DFT results

compound; space group; system; experimental value; theory; remark; result
monoclinic Au2AgPd7Sn2; Cm; -; -; DFT-PBEsol; -; density of states within about 0.4 eV of the Fermi level 0.451 states/eV per atom
orthorhombic FeSO4 (100); Pmn2_1; 8.9 Å film; -; DFT-PBEsol; not the ground state; magnetic moment 0.67 μB per atom
YTiCu6; Pmm2; -; -; DFT-PBEsol; -; calculated band gap 0.00 eV
CuTa2O6; P-1; -; -; DFT-PBEsol; "not the ground state; doubtful: the gap is so narrow that the bands may be inverted"; hole mass (harmonic mean over directions) 1.107 m_e
monoclinic CdAl4SbAsP2Se; Pm; -; -; PET-OMAD-S (machine-learned potential); -; "transverse speed of sound in a polycrystal 2.815 km/s; elastic Debye temperature 325.4 K"
TaNb3Mo4; Pmmm; neutral Mo vacancy (next to 6 Nb and 2 Ta), 32-atom cell, from the pure elements; -; DFT-HSE06; doubtful: it includes the strain energy of another functional's geometry; formation energy 3.56 eV
Ta3Nb4Rh; -; slab cut parallel to the (110) plane, about 9 Å thick, with Mo for the outermost Nb; -; HISS; -; calculated band gap 0.00 eV
tetragonal MnAuAg (100); I4mm; 6.6 Å film; -; HSEsol; -; calculated band gap 0.00 eV
monoclinic In2Ga2STe5; Cm; neutral Ga vacancy (V_{Ga}) (site 2 of 2), 30-atom cell, from the pure elements; -; DFT-r2SCAN; -; formation energy 1.87 eV
Sc4VRu5; P4/mmm; neutral Ru-on-V antisite, 40-atom cell; -; DFT-r2SCAN; -; "mean outward shift of the defect site's first shell of neighbours 0.049 Å; largest shift of a host atom 0.055 Å"
tetragonal Hf4NiSi; P4/mcc; -; -; optB88-vdW; -; density of states within about 0.4 eV of the Fermi level 0.965 states/eV per atom
tetragonal Ba2Cu4GeSb3; P-4m2; neutral Cu vacancy (V_{Cu}) (site 3 of 3), 30-atom cell; -; HSE12; -; density of states within about 0.4 eV of the Fermi level 0.281 states/eV per atom
monoclinic MgCd2ZnO4; C2/m; substitutional Cu on the Cd site (Cu_{Cd}), 1 in 8; -; DFT-PBEsol; -; "net spin moment of the cell 1 μB; largest spin moment on one atom 0.567 μB"
rhombohedral WSiC2; R3m; -; -; TM; doubtful: it includes the strain energy of another functional's geometry; formation energy 0.21 eV per atom
ScAl5N6; P3m1; neutral Al vacancy (site 3 of 5), 48-atom cell; -; DFT-HSE06; -; "calculated widest gap near the Fermi level 1.354 eV; calculated gap between filled and empty levels 1.354 eV; net spin moment of the cell 3 μB; largest spin moment on one atom 0.641 μB"
tetragonal Ta4FeP; P4/mcc; substitutional Ni on the Fe site (Ni_{Fe}), 1 in 4; -; DFT-HSE06; -; substitution energy -1.67 eV
BaAgSb; P63/mmc; Ni substituting for Ag, 1 in 8; -; DFT-HSE06; doubtful; "net spin moment of the cell 0.000 μB; largest spin moment on one atom 0.000 μB"
monoclinic Ga6PAs3Sb2; C2; substitutional Cd on the Ga site (Cd_{Ga}) (next to 2 As, 1 P and 1 Sb), 1 in 24; -; DFT-HSE06; -; "calculated widest gap near the Fermi level 0.790 eV; calculated gap between filled and empty levels 0.000 eV"
monoclinic Ti2W; P2_1/m; -; -; DFT-r2SCAN; -; shortest distance between two atoms 2.681 Å
orthorhombic In2Al5GaSb2As6; Fmm2; -; -; DFT (LDA); -; calculated band gap 0.62 eV
Pt4Ag; -; (101) film, about 10 Å thick ({531} on the underlying cubic axes), with Rh for the outermost Pt; -; HISS; doubtful; work function 4.53 eV
Sr2AgCu3P4; C222; -; -; DFT-PBEsol; -; density of states within about 0.4 eV of the Fermi level 0.334 states/eV per atom
CaPd6Cu6; C2/m; neutral Pd-on-Cu antisite (site 2 of 2), 26-atom cell, from the pure elements; -; DFT-PBEsol; -; formation energy 0.27 eV
Heusler TiFe2Si; -; -; TiFe2Si (full Heusler L2_1, Fm-3m): band gap 0.4 eV (film, 300 K, optical absorption); HSE03; -; calculated band gap 1.74 eV